## MoHf2 (I4/mmm)
OFR2 results
calculated energy gap: 0.0 eV

## Sn2Ag2LaBa (P-3m1)
HSE06 results
calculated energy gap: 0.0 eV

## SiP (silicon phosphide) (C2/m), +3% uniaxial strain along [010]
HSE06+D3(BJ) results
calculated energy gap: 0.9 eV
expt.: unstrained SiP (Cmc21): band gap 1.71 eV

## 3R-MoS2 (R3m), -2.4% biaxial strain in the (0001) plane
B1WC results
calculated energy gap: 1.8 eV

## BAl4As4Sb (I-4m2), +3% shear strain between [100] and [001]
HSE06 results
calculated energy gap: 1.0 eV

## Cu2GeTe3 (copper germanium telluride) (P31m)
HSE12s results
calculated energy gap: 0.0 eV

## HfInPd2 (P4/mmm), on the lattice of Pd2InAl
PBEsol results
calculated energy gap: 0.0 eV
expt.: unstrained HfInPd2 (Heusler, Fm-3m): band gap 0 eV (a metal, no gap)

## TiHf2GeO8 (C222), on the lattice of Hf2SnGeO8
evGW0@PBEsol results
calculated energy gap: 5.4 eV

## ZnAu4In3 (P4/mmm), on the lattice of Mg3Au4Zn
rSCAN results
calculated energy gap: 0.0 eV

## ZrTiO4 (zirconium titanate) (C2)
evGW0@PBEsol results
calculated energy gap: 5.0 eV
expt.: ZrTiO4 (alloy, Pbcn): band gap 3.65 eV (diffuse reflectance at room temperature)

## InBNP (P3m1), at 10 GPa
HSE06 results
calculated energy gap: 0.9 eV

## Ge3P4 (P-43m)
LDA results
calculated energy gap: 0.0 eV

## ramsdellite titanium dioxide, at 20 GPa
HISS results
calculated energy gap: 4.3 eV
expt.: TiO2 (phase not stated) at ambient pressure: band gap 3.2 eV

## CdZn3SSe2Te (P1), +1.6% uniaxial strain along [001], other dimensions held
r²SCAN0 results
calculated energy gap: 2.9 eV

## RbCdYF6 (P312)
HSE06 results
calculated energy gap: 7.2 eV

## GaIn2Ag3Te6 (C2)
r²SCAN+D3(BJ)-ATM results
calculated energy gap: 0.2 eV

## Ti3HfC4 (Cmmm), on the lattice of NbTi3C4
HSE06 results
calculated energy gap: 0.0 eV

## Cd2Mg3O5 (I4/mmm), on the lattice of Mg3Zn2O5
HSE06 results
calculated energy gap: 2.6 eV

## Mg2GeZn2O5 (R3m)
HSEsol+SOC results
calculated energy gap: 1.2 eV

## CsGaTe2 (C2/c)
DD-RSH-CAM results
calculated energy gap: 2.6 eV

## PtB (platinum monoboride) (I41/amd)
HSE06 results
calculated energy gap: 0.0 eV

## Ti3N4 (titanium(IV) nitride) (I-43d), on the lattice of Zr3N4
evGW0@r²SCAN results
calculated energy gap: 1.1 eV
expt.: unstrained Ti3N4 (phase not stated): optical gap 0.93 eV

## Hf2PSe2 (R-3m)
HISS+SOC results
calculated energy gap: 0.0 eV

## Mg2CdO3 (P-3m1), at 6 GPa
evGW0@PBEsol results
calculated energy gap: 4.2 eV

## InScS3 (P21/m), +1.5% uniaxial strain along [010]
LDA results
calculated energy gap: 1.6 eV

## Cd4BeSe3Te2 (Imm2), at 2 GPa
PBEsol results
calculated energy gap: 0.6 eV

## Au2HPS4 (P1)
HSE06 results
calculated energy gap: 3.6 eV

## AlCu (Pm-3m)
r²SCAN-L results
calculated energy gap: 0.0 eV
expt.: AlCu (C2/m): band gap 0 eV (metallic, no gap)

## zinc-blende gallium arsenide
HSE06 results
calculated energy gap: 1.4 eV
expt.: band gap 1.42 eV (cubic, direct)

## half-Heusler TiCoAs (F-43m), at 8 GPa
DD-r²SCANH results
calculated energy gap: 1.8 eV

## TiZrC2 (P4/mmm)
HSE06 results
calculated energy gap: 0.0 eV

## AlGa2InAs4 (Pmm2)
PBEsol+D3(BJ) results
calculated energy gap: 0.5 eV